Calculated properties

DFT (r2SCAN) gives an atomically thin sheet of In6Se5S (+1% uniaxial strain along the shortest lattice vector) (remark: doubtful) a hole conductivity effective mass (directional harmonic mean) of 5.596 mₑ.
DFT (PBE) predicts that BaGa2As2 (P21/c) (-1.2% biaxial strain in the (001) plane) has a lattice parameter a of 7.534 angstrom, a b of 10.00 angstrom, a c-axis lattice parameter of 7.780 angstrom, a theoretical density of 5.344 g/cm^3, a mean nearest-neighbour distance of 2.694 angstrom and a shortest As nearest-neighbour distance of 2.546 angstrom. In the lab, BaGa2As2 (P21/c) shows a = 7.495 Å (single crystal, single-crystal X-ray diffraction, on the paper's own axes). In the lab, unstrained BaGa2As2 (phase not stated) shows a density of 5.53 g/cm³ (200 K, calculated from X-ray cell).
r²SCAN+rVV10 gives trigonal Sn4Si4C5Ge3 (P3m1, No. 156) (pressurized to 1.5 GPa) a DOS within ~0.4 eV of E_F of 0.130 states/eV per atom.
DFT (PBEsol) predicts that FeNiGe2 (Pmc21) (-2.25% biaxial strain in the (001) plane, other dimensions held) has a DOS within ~0.2 eV of E_F of 0.721 states/eV per atom, a degree of spin polarisation around E_F of -52.41 % and a highest spin magnetic moment among all atomic sites of 1.154 Bohr magnetons.
DFT (PBEsol) gives monoclinic SnGeSiSe6 (P2, No. 3) (ε_biax = +1.6% in the (100) plane, all other strains zero) a mean nearest-neighbour distance of 2.364 angstrom, a shortest Ge nearest-neighbour distance of 2.390 angstrom and a longest Ge bond length in the first coordination shell of 2.436 angstrom.
DFT (PBE) predicts that an atomically thin sheet of BiSb3SeTe5 (remark: doubtful) has an electron affinity χ of 4.24 eV.
MACE-MPA-0 (machine-learned potential) predicts that hexagonal ordered NiS0.5Se0.5 (P-6m2, No. 187) has a ΔH_f of -0.24 eV atom⁻¹.
DFT (PBEsol) predicts that Mn3Ge (Pm-3m) has a ΔH_f of -0.06 eV atom⁻¹.
Stillinger-Weber (force field) predicts that trigonal ordered Hg0.25Cd0.75S0.5Se0.5 (P3m1, No. 156) ((0001) in-plane biaxial strain of +2%) has an E(ε) − E(0) of 7.660 meV/atom and an average in-plane stress (tensile positive) of 2.275 GPa.
DFT (PBE) predicts that Hf2Zr3O10 (C2/m) (remark: doubtful) has a hole conductivity effective mass (directional harmonic mean) of 0.717 mₑ.
HSE03 predicts that a sheet of WMoS4 has an ionisation energy of 6.10 eV.
DFT (PBEsol) gives GeSiN2O (Cc) (remark: doubtful) a hole conductivity effective mass (directional harmonic mean) of 5.093 mₑ.
SCAN predicts that monoclinic ruthenium palladium nickel silicide (Ru2PdNiSi8) (P2/m, No. 10) has a DOS within ~0.4 eV of E_F of 0.341 states/eV per atom.
PBE+D3(BJ) gives cinnabar-type HgSe (using the HgS cell parameters) a lowest optical phonon frequency at Γ (imaginary shown as negative) of 37.24 cm-1.
DFT (PBE) predicts that rhombohedral bismuth ruthenium lanthanum oxide (BiRuLa2O6) (R3, No. 146) (pressurized to 7.5 GPa) has a net magnetic moment μ of 0.10 μB/atom.
DFT (r2SCAN) predicts that tetragonal Fe2OSe (I-4m2, No. 119) (remark: not the ground state) has a DOS within ~0.2 eV of E_F of 0.640 states/eV per atom, a ⟨v_F⟩ of 2.324 10⁵ m/s, a degree of spin polarisation around E_F of -45.05 % and a highest spin magnetic moment among all atomic sites of 3.071 Bohr magnetons.
DFT (PBEsol) gives cubic niobium iron antimonide (NbFeSb) (F-43m, No. 216) a theoretical lowest direct bandgap of 1.232 eV.
PET-OMat-S (machine-learned potential) predicts that monoclinic thallium zinc bromide (Tl2ZnBr4) (P2_1, No. 4) has a B_0 of 8 GPa.
DFT (LDA) predicts that delta-H4NBr has a ν_VRH of 0.284, a polycrystalline P-wave velocity of 4.275 km s⁻¹, a polycrystalline transverse sound velocity of 2.348 km s⁻¹ and a Debye temperature from elastic constants of 365.1 K. As measured, H4NBr (solid, Pm-3m) has a Debye temperature of 177 K (from elastic constants).
mBJ predicts that SnSi6C7 (I-4m2) has a theoretical lowest direct bandgap of 1.970 eV.
DFT (PBE) gives LiMgF3 (Pm-3m) a mean atomic volume of 12.3 Å³ per atom.
PBEsol+D3 gives Mg2CdZn3O6 (P3m1) (-1% biaxial strain in the (11-20) plane) a mean atomic volume of 9.8 Å³ per atom.
PBE+D3(BJ) predicts that hexagonal niobium molybdenum sulfide (NbMo3S8) (P-6m2, No. 187) has a lattice parameter a of 3.186 angstrom, a c-axis lattice parameter of 23.98 angstrom, a theoretical density of 5.022 g/cm^3 and a mean nearest-neighbour distance of 2.415 angstrom.
PET-MAD-S 1.6 (machine-learned potential) predicts that B1 CsCl has a mean atomic volume of 42.7 Å³ per atom. In experiments on it, the volume is 43.24 Å³/atom (diffraction).
TPSS predicts that rhombohedral titanium niobium tantalum carbide (Ti2NbTa2C5) (R3m, No. 160) (pressurized to 4.5 GPa) has a DOS within ~0.2 eV of E_F of 0.301 states/eV per atom.
GFN1-xTB (tight binding) gives titanium nitride (TiN) ((001) in-plane biaxial strain of +3.6%) (remark: without LO-TO splitting) a highest optical phonon frequency at Γ of 356 cm-1.
DFT (PBEsol) predicts that cubic intermetallic Ti3Ag (Pm-3m, No. 221) (ε_biax = +2% in the (001) plane, all other strains zero) (remark: doubtful: differences from other cells or methods may come from unequal k-meshes, smearings or other settings) has a highest spin magnetic moment among all atomic sites of 0.001 Bohr magnetons.
PET-OMat-S (machine-learned potential) predicts that HfTiN2 (P4/mmm) (-1.5% biaxial strain in the (001) plane) has a mean atomic volume of 10.5 Å³ per atom.
DFT (PBEsol) gives monoclinic InNbO2Te2 (P2_1, No. 4) (uniaxially strained by +2% along [001], zero transverse strain) a mean nearest-neighbour distance of 2.265 angstrom, a shortest O nearest-neighbour distance of 1.819 angstrom and a longest O bond length in the first coordination shell of 1.970 angstrom.
PET-OMat-S (machine-learned potential) predicts that orthorhombic intermetallic MnCoPtNi5 (Immm, No. 71) has a B_0 of 181 GPa.
DFT (PBEsol) gives orthorhombic rubidium silver antimonide (Rb2AgSb) (Cmcm, No. 63) ((100) in-plane biaxial strain of +0.8%) a lattice parameter a of 10.87 angstrom, a b of 8.394 angstrom, a c-axis lattice parameter of 6.496 angstrom, a theoretical density of 4.487 g/cm^3, a mean nearest-neighbour distance of 3.185 angstrom and a shortest Ag nearest-neighbour distance of 2.679 angstrom.
SevenNet-l3i5 (machine-learned potential) predicts that hexagonal intermetallic CaY6Ag (P-6m2, No. 187) has a ΔH_f of 0.11 eV atom⁻¹.